Calculated properties

the scandium copper oxide Sc₃CuO (Cmcm) was studied in DFT-PBEsol, where its E_f equals -1.4 eV atom⁻¹. CdP2 (Pna21) was studied in DFT-r2SCAN, where its atomic volume equals 23 Å³ per atom. When CdP2 (Pna21) is measured, the volume is 23.07 Å³/atom (diffraction). Within rSCAN, InPd₂RuMg₃Ge₂ (Amm2) is found to have a DOS within ~0.4 eV of EF of 0.389 states/eV per atom. Within r2SCAN+D3(BJ), an Au-for-Mg substitution (Au_Mg) in ordered Mg₀.₄Cd₀.₂Zn₀.₄O (I4̄m2) (1/10 substitution) is found to have a total spin moment per cell of 1 μ_B and a max. atomic spin moment ms of 0.211 μ_B. A Hg-for-Zn substitution (Hg_Zn) (site 2 of 3) in strontium zinc indium germanide Sr₂Zn₄In₃Ge (C222) (1/12 substitution) was studied in v2-sregTM, where its DOS within ~0.4 eV of EF equals 0.363 states/eV per atom. CsCl-type AlRu was studied in LAK, where its atomic volume equals 14 Å³ per atom. Experimentally, AlRu (Pm-3m) has a volume of 13.39 Å³/atom (diffraction). Within DFT-PBEsol, the (100) face of lanthanum manganese nitride La₃Mn₂N₅ (Immm) (5.4 Å thick) (remark: not the ground state; doubtful: the cell's symmetry or starting geometry may have kept it from a lower structure) is found to have a γ_surf of 1.9 J/m2. A Li-for-Pd substitution (Li_Pd) in intermetallic LaPd₂Al₃ (P6/mmm) (1/12 substitution) was studied in DFT-PBEsol, where its DOS within ~0.4 eV of EF equals 0.466 states/eV per atom. the zirconium niobium selenide ZrNbSe₄ (P2/m) was studied in r2SCAN+D3(BJ), where its DOS within ~0.2 eV of EF equals 0.428 states/eV per atom. Within PBEsol+DMFT, S substituting for O in rutile VO2 (P42/mnm) (1 in 16) is found to have a maximum PM-phase persistent d-shell moment of 1.420 μ_B and an instantaneous d-shell moment (maximum over sites) of 1.918 μ_B. A neutral Hf monovacancy (V_Hf) (site 3 of 3) in W₃Hf₃C₄Si₂ (P3m1) (48-atom supercell) was studied in r2SCAN+SOC (remark: doubtful: the cells may differ in a second way, such as a distortion that only some of them made, so their differences needn't come from the stated change), where its DOS within ~0.4 eV of EF equals 0.377 states/eV per atom. Neutral Sr on the Ca site (Sr_Ca) (3-fold site) in intermetallic Sr₂Ca₃Zn₂ (P1̄) (35-atom supercell) was studied in DFT-r2SCAN, where its mean outward relaxation of the nearest neighbours around the defect equals 0.093 angstrom and its displacement d_max of the most displaced host atom equals 0.145 angstrom.